(100) δ-TaNO surface, d_slab = 7.8 Å by HSE06 -> E_vac − E_VBM 7.1 eV
ZnMgSe2 (#8), neutral Se vacancy (site 5 of 8), 32-atom cell, μ_i = μ_i(pure element) by PBEsol -> formation enthalpy 3.5 eV
Co5Fe2Ge (#55), Sb substituting for Ge, sublattice concentration 1/4 by r2SCAN -> near-Fermi-level density of states (DOS, window half-width ≈ 0.4 eV) 0.604 states/eV per atom, spin polarisation near the Fermi level -47.84 %, net spin magnetization integrated over the cell 54.84 μB, largest local magnetic moment (spin contribution) 3.062 μB
Mg3Ir2RhIn3 (P-62m) by SevenNet-0 (machine-learned potential) -> bulk modulus K 96 GPa
montebrasite (LiHAlPO5), neutral Al vacancy (site 1 of 2), supercell of 36 atoms by HSE12s -> calculated largest spacing between adjacent energy levels near the Fermi level 5.693 eV, calculated gap between the highest occupied and lowest unoccupied levels 0.515 eV, net spin magnetization integrated over the cell 3 μB
Zn2CdMgO4 (#82), Cu substituting for Cd, sublattice concentration 1/5 by PBEsol -> calculated gap between the highest occupied and lowest unoccupied levels 0.133 eV
TiHf4Se10 (#164), neutral Se vacancy (site 5 of 5), 45-atom cell, μ_i = μ_i(pure element) by PET-MAD-S 1.6+D3(BJ) (machine-learned potential) -> formation enthalpy 3.8 eV
demicheleite-(Cl) (bismuth sulfochloride) by r2SCAN+D3(BJ) -> atomic volume 26 Å³/atom [observed: volume = 25.79 Å³/atom (diffraction)]
molybdenum mononitride (#194), Au substituting for Mo (site 2 of 2), sublattice concentration 1/16 by r2SCAN+SOC -> near-Fermi-level density of states (DOS, window half-width ≈ 0.4 eV) 0.417 states/eV per atom
Tl2MoNaF6 (#225) by HSE06 -> calculated largest spacing between adjacent energy levels near the Fermi level 2.800 eV, calculated gap between the highest occupied and lowest unoccupied levels 2.800 eV, largest local magnetic moment (spin contribution) 1.972 μB
skutterudite Ru4NdSb12 by N12 -> near-Fermi-level density of states (DOS, window half-width ≈ 0.4 eV) 0.721 states/eV per atom, spin polarisation near the Fermi level 21.69 %, largest local magnetic moment (spin contribution) 3.271 μB
HgTl (Pm-3m), (110) surface, 13.3 Å film by HSE03+SOC -> calculated bandgap energy 0.0 eV
Mg2Cd3S4Se (R3m) by HSE12s -> calculated direct gap E_g,dir 2.213 eV
CuLaMgP2 (#156) by MACE-MPA-0 (machine-learned potential) -> lowest ω_opt(Γ) (< 0 if imaginary) 99.09 cm^-1
InPdTb (#189) by PBEsol -> total magnetic moment per atom 2.0 μ_B/atom
(101) Al3NiCo2 surface (#123), d_slab = 10.7 Å by HSE06 -> work function Φ 3.9 eV